When Ag1 In2 Sn1 Sr1 [No. 107] is calculated with r2SCAN meta-GGA (remark: metallic, and in good metals electrons carry most of the heat), the electronic thermal conductivity by Wiedemann Franz at 300 K is 46 W/(m K), the bulk over shear modulus is 2.12, the longitudinal sound speed is 3.48 km/s, the transverse sound speed is 1.87 km/s, the mean sound speed is 2.09 km/s, the Debye temperature is 207 K and the minimum lattice thermal conductivity is 0.45 W/(m K).
We ran r2SCAN meta-GGA on Ir2 Y2 Zn1 [No. 71] (remark: metallic, and in good metals electrons carry most of the heat) and found that its electronic thermal conductivity by Wiedemann Franz at 300 K is 24 W/(m K), its bulk over shear modulus is 2.96, its longitudinal sound speed is 4.23 km/s, its transverse sound speed is 2.04 km/s, its mean sound speed is 2.29 km/s, its Debye temperature is 252 K and its minimum lattice thermal conductivity is 0.63 W/(m K).
When C15b ZrCu5 is calculated with r2SCAN meta-GGA (remark: metallic, and in good metals electrons carry most of the heat), the electronic thermal conductivity by Wiedemann Franz at 300 K is 23 W/(m K), the bulk over shear modulus is 2.37, the longitudinal sound speed is 5.33 km/s, the transverse sound speed is 2.77 km/s, the mean sound speed is 3.10 km/s, the Debye temperature is 390 K and the minimum lattice thermal conductivity is 1.1 W/(m K).
When Eu1 Ge2 Zn2 [No. 129] is calculated with r2SCAN meta-GGA (remark: metallic, and in good metals electrons carry most of the heat), the electronic thermal conductivity by Wiedemann Franz at 300 K (PBEsol) is 28 W/(m K), the bulk over shear modulus is 2.05, the longitudinal sound speed is 3.98 km/s, the transverse sound speed is 2.16 km/s, the mean sound speed is 2.41 km/s, the Debye temperature is 267 K and the minimum lattice thermal conductivity is 0.64 W/(m K).
When Mg6Cu16Si7-type Zr6Ni16Ge7 is calculated with r2SCAN meta-GGA (remark: metallic, and in good metals electrons carry most of the heat), the electronic thermal conductivity by Wiedemann Franz at 300 K is 10 W/(m K), the bulk over shear modulus is 2.09, the longitudinal sound speed is 6.03 km/s, the transverse sound speed is 3.26 km/s, the mean sound speed is 3.64 km/s, the Debye temperature is 457 K and the minimum lattice thermal conductivity is 1.2 W/(m K).
We ran r2SCAN meta-GGA on Ca1 Ge2 In2 [No. 164] (remark: metallic, and in good metals electrons carry most of the heat) and found that its electronic thermal conductivity by Wiedemann Franz at 300 K (PBEsol) is 18 W/(m K), its bulk over shear modulus is 1.67, its longitudinal sound speed is 4.09 km/s, its transverse sound speed is 2.36 km/s, its mean sound speed is 2.62 km/s, its Debye temperature is 267 K and its minimum lattice thermal conductivity is 0.57 W/(m K).
We ran r2SCAN meta-GGA on Ag1 Sn1 Y1 [No. 186] (remark: metallic, and in good metals electrons carry most of the heat) and found that its electronic thermal conductivity by Wiedemann Franz at 300 K is 23 W/(m K), its bulk over shear modulus is 1.70, its longitudinal sound speed is 4.35 km/s, its transverse sound speed is 2.49 km/s, its mean sound speed is 2.77 km/s, its Debye temperature is 287 K and its minimum lattice thermal conductivity is 0.63 W/(m K).
When Ca1 La1 Sn2 [No. 38] is calculated with r2SCAN meta-GGA (remark: metallic, and in good metals electrons carry most of the heat), the electronic thermal conductivity by Wiedemann Franz at 300 K is 8.3 W/(m K), the bulk over shear modulus is 1.74, the longitudinal sound speed is 4.04 km/s, the transverse sound speed is 2.31 km/s, the mean sound speed is 2.56 km/s, the Debye temperature is 242 K and the minimum lattice thermal conductivity is 0.49 W/(m K).
We ran r2SCAN meta-GGA on BaZn [Pm-3m] (remark: metallic, and in good metals electrons carry most of the heat) and found that its electronic thermal conductivity by Wiedemann Franz at 300 K is 28 W/(m K), its bulk over shear modulus is 1.46, its longitudinal sound speed is 2.98 km/s, its transverse sound speed is 1.78 km/s, its mean sound speed is 1.97 km/s, its Debye temperature is 181 K and its minimum lattice thermal conductivity is 0.35 W/(m K).
When CoGaGe [F-43m] is calculated with r2SCAN meta-GGA (remark: metallic, and in good metals electrons carry most of the heat), the electronic thermal conductivity by Wiedemann Franz at 300 K is 34 W/(m K), the bulk over shear modulus is 3.15, the longitudinal sound speed is 5.12 km/s, the transverse sound speed is 2.42 km/s, the mean sound speed is 2.72 km/s, the Debye temperature is 332 K and the minimum lattice thermal conductivity is 0.93 W/(m K).
When B3 V2 [No. 63] is calculated with r2SCAN meta-GGA (remark: metallic, and in good metals electrons carry most of the heat), the electronic thermal conductivity by Wiedemann Franz at 300 K is 56 W/(m K), the bulk over shear modulus is 1.16, the longitudinal sound speed is 10.8 km/s, the transverse sound speed is 6.83 km/s, the mean sound speed is 7.51 km/s, the Debye temperature is 1108 K and the minimum lattice thermal conductivity is 3.3 W/(m K).
When Bi2 Tl1 [No. 191] is calculated with r2SCAN+rVV10 (remark: metallic, and in good metals electrons carry most of the heat), the electronic thermal conductivity by Wiedemann Franz at 300 K (PBEsol + spin-orbit coupling) is 16 W/(m K), the bulk over shear modulus is 3.98, the longitudinal sound speed is 2.40 km/s, the transverse sound speed is 1.04 km/s, the mean sound speed is 1.18 km/s, the Debye temperature is 111 K and the minimum lattice thermal conductivity is 0.25 W/(m K). In the lab, it shows a Debye temperature of 104 K (hexagonal AlB2-type, ceramic, calorimetric, relaxation calorimetry).
When C1 Hf4 N3 [No. 166] is calculated with r2SCAN meta-GGA (remark: metallic, and in good metals electrons carry most of the heat), the electronic thermal conductivity by Wiedemann Franz at 300 K is 46 W/(m K), the bulk over shear modulus is 1.50, the longitudinal sound speed is 6.16 km/s, the transverse sound speed is 3.66 km/s, the mean sound speed is 4.05 km/s, the Debye temperature is 530 K and the minimum lattice thermal conductivity is 1.4 W/(m K).
When Mo4ZnAlC2 [P-6m2] is calculated with r2SCAN meta-GGA (remark: metallic, and in good metals electrons carry most of the heat), the electronic thermal conductivity by Wiedemann Franz at 300 K is 39 W/(m K), the bulk over shear modulus is 1.68, the longitudinal sound speed is 6.77 km/s, the transverse sound speed is 3.90 km/s, the mean sound speed is 4.33 km/s, the Debye temperature is 545 K and the minimum lattice thermal conductivity is 1.4 W/(m K).
We ran r2SCAN meta-GGA on Ga1 V1 Zn2 [No. 123] (remark: metallic, and in good metals electrons carry most of the heat) and found that its electronic thermal conductivity by Wiedemann Franz at 300 K is 86 W/(m K), its bulk over shear modulus is 1.36, its longitudinal sound speed is 5.42 km/s, its transverse sound speed is 3.30 km/s, its mean sound speed is 3.64 km/s, its Debye temperature is 452 K and its minimum lattice thermal conductivity is 1.2 W/(m K).
We ran r2SCAN meta-GGA on Al1 Cu1 Ni1 Ti1 [No. 216] (remark: metallic, and in good metals electrons carry most of the heat) and found that its electronic thermal conductivity by Wiedemann Franz at 300 K is 22 W/(m K), its bulk over shear modulus is 2.32, its longitudinal sound speed is 6.42 km/s, its transverse sound speed is 3.36 km/s, its mean sound speed is 3.75 km/s, its Debye temperature is 477 K and its minimum lattice thermal conductivity is 1.3 W/(m K).
We ran r2SCAN meta-GGA on La1 Sc1 Se2 [No. 166] (remark: metallic, and in good metals electrons carry most of the heat) and found that its electronic thermal conductivity by Wiedemann Franz at 300 K is 23 W/(m K), its bulk over shear modulus is 2.14, its longitudinal sound speed is 4.67 km/s, its transverse sound speed is 2.50 km/s, its mean sound speed is 2.80 km/s, its Debye temperature is 288 K and its minimum lattice thermal conductivity is 0.64 W/(m K).
We ran r2SCAN meta-GGA on Mo2 V1 W1 [No. 225] (remark: metallic, and in good metals electrons carry most of the heat) and found that its electronic thermal conductivity by Wiedemann Franz at 300 K is 170 W/(m K), its bulk over shear modulus is 2.32, its longitudinal sound speed is 6.00 km/s, its transverse sound speed is 3.14 km/s, its mean sound speed is 3.51 km/s, its Debye temperature is 423 K and its minimum lattice thermal conductivity is 1.1 W/(m K).
When Mg4RhCu [P4/mmm] is calculated with r2SCAN meta-GGA (remark: metallic, and in good metals electrons carry most of the heat), the electronic thermal conductivity by Wiedemann Franz at 300 K is 130 W/(m K), the bulk over shear modulus is 1.44, the longitudinal sound speed is 5.49 km/s, the transverse sound speed is 3.30 km/s, the mean sound speed is 3.65 km/s, the Debye temperature is 421 K and the minimum lattice thermal conductivity is 1.0 W/(m K).
We ran r2SCAN meta-GGA on Mg2 Si2 Y1 [No. 139] (remark: metallic, and in good metals electrons carry most of the heat) and found that its electronic thermal conductivity by Wiedemann Franz at 300 K (PBEsol) is 42 W/(m K), its bulk over shear modulus is 1.95, its longitudinal sound speed is 6.22 km/s, its transverse sound speed is 3.43 km/s, its mean sound speed is 3.82 km/s, its Debye temperature is 418 K and its minimum lattice thermal conductivity is 0.98 W/(m K).
We ran r2SCAN meta-GGA on Ge1 Rh1 Sm1 [No. 62] (remark: metallic, and in good metals electrons carry most of the heat) and found that its electronic thermal conductivity by Wiedemann Franz at 300 K is 9.9 W/(m K), its bulk over shear modulus is 2.43, its longitudinal sound speed is 4.44 km/s, its transverse sound speed is 2.29 km/s, its mean sound speed is 2.56 km/s, its Debye temperature is 284 K and its minimum lattice thermal conductivity is 0.69 W/(m K).
We ran r2SCAN meta-GGA on IrPdSi2 [Pmc21] (remark: metallic, and in good metals electrons carry most of the heat) and found that its electronic thermal conductivity by Wiedemann Franz at 300 K is 20 W/(m K), its bulk over shear modulus is 2.12, its longitudinal sound speed is 5.58 km/s, its transverse sound speed is 3.00 km/s, its mean sound speed is 3.35 km/s, its Debye temperature is 409 K and its minimum lattice thermal conductivity is 1.1 W/(m K).
We ran r2SCAN meta-GGA on Ag2 Al1 Sr1 [No. 166] (remark: metallic, and in good metals electrons carry most of the heat) and found that its electronic thermal conductivity by Wiedemann Franz at 300 K is 64 W/(m K), its bulk over shear modulus is 2.03, its longitudinal sound speed is 3.80 km/s, its transverse sound speed is 2.07 km/s, its mean sound speed is 2.31 km/s, its Debye temperature is 236 K and its minimum lattice thermal conductivity is 0.52 W/(m K).
When Au1 Zn1 Zr1 [No. 194] is calculated with r2SCAN meta-GGA (remark: metallic, and in good metals electrons carry most of the heat), the electronic thermal conductivity by Wiedemann Franz at 300 K is 28 W/(m K), the bulk over shear modulus is 2.62, the longitudinal sound speed is 4.23 km/s, the transverse sound speed is 2.13 km/s, the mean sound speed is 2.39 km/s, the Debye temperature is 274 K and the minimum lattice thermal conductivity is 0.70 W/(m K).